crystal, space group, theory, remark, calculated energy band gap [eV], expt.
monoclinic Na₃Y(BO₃)₂, "P2₁/c, #14", DFT (r2SCAN), -, 4.47, -
rhombohedral ZrS₂Br₁₂, "R-3m, #166", r2SCAN+rVV10, -, 1.91, -
Nb4Ru5In, P4/mmm, DFT (r2SCAN), -, 0.00, -
monoclinic Cu₂Al₅, "C2/c, #15", DFT (r2SCAN), -, 0.00, -
tetragonal Y₂TiAlN, "P4/mmm, #123", DFT (r2SCAN), -, 0.00, -
MgCdCo2F8, Cmmm, r2SCAN+U, -, 3.61, -
monoclinic InNpBr₄, "C2/c, #15", hybrid DFT (HSE06), -, 3.22, -
PuCl4F, I4/m, hybrid DFT (HSE06), -, 2.13, -
monoclinic ordered In₀.₅Al₀.₅S, "C2/c, #15", hybrid DFT (HSE06), -, 0.94, -
monoclinic Mn₆O₁₁F, "Cm, #8", r2SCAN+U, -, 0.19, -
La5Pt2, C2/c, DFT (r2SCAN), -, 0.00, -
monoclinic CaMn₂(PO₄)₂, "C2/c, #15", hybrid DFT (HSE06), -, 4.88, -
FrKNaSb, P-3m1, hybrid DFT (HSE06), -, 0.82, -
Tl2SnVF6, Pmmn, r2SCAN+U, -, 0.82, -
AgNTe2, Cmmm, hybrid DFT (HSE06), -, 0.00, -
tetragonal Li₄Au₂CdGe, "P-4m2, #115", hybrid DFT (HSE06), -, 0.00, -
hexagonal SrCu₃S₃, "P6₃/m, #176", DFT (r2SCAN), -, 0.00, -
tetragonal SrRhCuSb₂, "P4/nmm, #129", hybrid DFT (HSE06), -, 0.00, -
tetragonal MgAl₂S₄, "I-4, #82", hybrid DFT (HSE06), -, 4.44, "MgAl2S4 (Pnma): optical gap = 4.33 eV (at 13 K, by optical absorption, on a single crystal)"
monoclinic Ti₃O₅, "C2/m, #12", hybrid DFT (HSE06), -, 1.34, "band gap = 0.3 eV (single crystal, 295 K, onset of optical conductivity from polarized reflectivity)"
MnBr2Cl, Pnna, hybrid DFT (HSE06), -, 0.33, -
Ga5I4Br, I4, hybrid DFT (HSE06), -, 1.81, -
Rb3Mn2PdCl9, P-3m1, hybrid DFT (HSE06), -, 2.26, -
monoclinic K₂Tb₂ZrSe₆, "C2/m, #12", hybrid DFT (HSE06), 4f levels left out, 2.15, -
orthorhombic Na₂LiI₂Br, "Cmc2₁, #36", hybrid DFT (HSE06), -, 5.05, -
triclinic FeNi₇Rh₂, "P-1, #2", DFT (r2SCAN), -, 0.00, -
La6Te3SeS2, C2/m, r2SCAN+rVV10, -, 0.00, -
monoclinic Ba₂AcUO₆, "P2₁/c, #14", r2SCAN+U, -, 2.66, -
monoclinic Cs₃UPu₂Se₆, "C2/m, #12", hybrid DFT (HSE06), -, 0.88, -
rhombohedral Cr2S3, R-3, hybrid DFT (HSE06), -, 1.34, "band gap = 0.98 eV (powder, UV-Vis absorption)"
CuGaF6, R-3, DFT (r2SCAN), -, 2.04, -
Y6Ag5Bi, Immm, DFT (r2SCAN), -, 0.00, -